First-principles data

We ran vdW-DF-cx on a (100)-oriented surface of AuPS₄ in I4̄ (t_film = 9.8 Å) and found that its computed energy gap is 0.64 eV.
In experiments on bulk Au (Fm-3m), the band gap is 0 eV (a metal, no gap). We ran GGA-PBE on a (110)-oriented surface of face-centered cubic Au (t_film = 5.7 Å) and found that its computed energy gap is 0.00 eV.
Experimentally, WS2 (single layer 1H, P63/mmc) has a band gap of 2.4 eV (monolayer, film). We ran HSE on a two-dimensional crystal of WS₂ in P6₃/mmc (2-layer) and found that its computed energy gap is 1.96 eV.
We ran GGA-PBEsol on Cd2Zn2SeS3 in Fmm2 and found that its computed energy gap is 1.00 eV.
When Be6MnFeCo2Zn6 in I-42m is calculated with GGA-PBE, the computed energy gap is 0.00 eV.
When a (010)-oriented surface of LiSbSe₂ in Cm (t_film = 11.2 Å) is calculated with HSE06@PBE, the computed energy gap is 0.45 eV.
We ran r²SCAN on the (100) surface of NbWGe2Si2 in C2/m (8.1 Å film) and found that its computed energy gap is 0.00 eV.
When a (010)-oriented surface of BaPSe₃ in P2₁/c (t_film = 12.2 Å) is calculated with HSE, the computed energy gap is 0.00 eV.
We ran GGA-PBEsol on the (11-20) surface of AlBNSb in R3m (8.5 Å film) and found that its computed energy gap is 0.00 eV.
In experiments on BAs (cubic, F-43m), the band gap is 2.1 eV (single crystal, (110) face, approximate, interior of cleaved surface, p-type, possible tip-induced band bending, scanning tunnelling spectroscopy). When a (110)-oriented surface of c-BAs (t_film = 6.8 Å) is calculated with PBE+D3(BJ), the computed energy gap is 0.44 eV.
When GeSi₅ in Imm2 is calculated with PBE0@PBE, the computed energy gap is 1.77 eV.
Measurements on CdIn2S4 (Fd-3m) find a band gap of 2.21 eV (300 K, indirect, reflectivity). When CdIn2S4 in Ama2 is calculated with GGA-PBEsol, the computed energy gap is 0.95 eV.
We ran GGA-PBE on NbTi₂N₃ in I4/mmm and found that its computed energy gap is 0.00 eV.
When a (100)-oriented surface of D023-Ga₃Zr (t_film = 6.0 Å) is calculated with GGA-PBE, the computed energy gap is 0.00 eV.
We ran GGA-PBEsol on a (010)-oriented surface of InSc₃N₄ in C2/m (t_film = 6.4 Å) and found that its computed energy gap is 1.00 eV.
We ran HSE06@PBE on Ta₂YLaO₈ in P2 and found that its computed energy gap is 5.86 eV.